Calculated properties

Compound  Symmetry  Case  Method  Remark  Average volume per atom [A^3/atom]  measured
In$_{4}$NAs$_{2}$Sb  P3m1  -  HSE06  -  26  -
Si3C  Imm2  -1.5% biaxial strain in the (001) plane  r2SCAN  -  15  -
TiRh$_{2}$Ge$_{2}$  I4/mmm  -  PET-OMat-S (machine-learned potential)  -  16  -
tin disulfide (SnS$_{2}$)  Pbcn  -  r2SCAN  -  22  -
Ta$_{2}$Ru$_{2}$CN  Pm  -  PET-OMat-S (machine-learned potential)  -  12  -
Ag$_{8}$CuNi  Cmmm  +3% biaxial strain in the (001) plane  r2SCAN  -  16  -
Rb2TiF4Cl2  C2/m  -  HSE06  -  22  -
MgCd$_{2}$Se$_{3}$  P6$_{3}$mc  -  r2SCAN  -  28  -
WPO$_{4}$  Amm2  -  PBEsol  doubtful: two programs disagree under PBEsol  16  -
RePt3  I4/mmm  -  r2SCAN  -  15  -
Ba$_{2}$Zn$_{2}$SiPb  P$\bar{6}$m2  -  TM  -  29  -
NiAlGe  F-43m  at 12 GPa  LDA  -  13  -
MgZnLa$_{4}$N$_{4}$  Cmmm  -  WC  -  18  -
K$_{3}$ZnF$_{6}$  P$\bar{1}$  -  PBEsol  -  16  -
RbCdIrBr$_{4}$Cl$_{2}$  C2  +3.6% biaxial strain in the (100) plane  optB88-vdW  -  33  -
SrYSi$_{2}$  Amm2  -  LDA  -  23  -
InGaBAlSb$_{4}$  Pm  -  PBEsol  -  27  -
PtRuAl2  Fm-3m  -  vdW-DF2  -  15  -
In$_{3}$AlP$_{3}$As  Pmm2  -  vdW-DF3-opt1  -  25  -
TaGeP  P4/nmm  -  r²SCAN+SOC  -  16  -
Sc4ZrRh  P4/mmm  -  HSE06  -  22  -
GaBrI$_{2}$  C2/m  at 4.5 GPa  HSE06+D3  -  32  -
BSF  R3m  -  PET-MAD-S 1.6+D3(BJ) (machine-learned potential)  -  14  -
Al4AsSb3  Pmm2  -  HSE06  -  28  -
ZnCo$_{2}$In  P4/mmm  -  r2SCAN  -  13  -
AlB2-type calcium disilicide  P6/mmm  -  LDA  -  19  CaSi2 (P-3m1): volume 22.25 Å³/atom (diffraction)
tungsten monohydride (WH)  P6$_{3}$/mmc  -  HSE06  -  9  -
Ir$_{8}$CoRu  P4/m  -  r2SCAN  -  14  -
Ca2Si3O8  C2/m  -  r2SCAN  -  10  -
Co8B3C  P422  -  vdW-DF2  doubtful  9  -
CsCdAs  P4/nmm  -  r2SCAN  -  32  -
ordered Sc$_{0.75}$In$_{0.25}$N  Pm$\bar{3}$m  -  MACE-MPA-0 (machine-learned potential)  -  12  -